ScAlO3 (Pnma): theory against experiment

Volume: calculated: rigid-ion Morse (force field) 10.29 Å³/atom; SevenNet-0 (machine-learned potential) 10.8 Å³/atom; PBEsol 10.41 Å³/atom; PBE 10.82 Å³/atom; r2SCAN 10.28 Å³/atom; CHGNet 0.3.0 (machine-learned potential) 10.71 Å³/atom | expt.: 9.30 Å³/atom (293 K, diffraction)
Density: calculated: PBE 3.682 g/cm³; PBEsol 3.828 g/cm³; r2SCAN 3.87 g/cm³ | expt.: 4.28 g/cm³ (perovskite)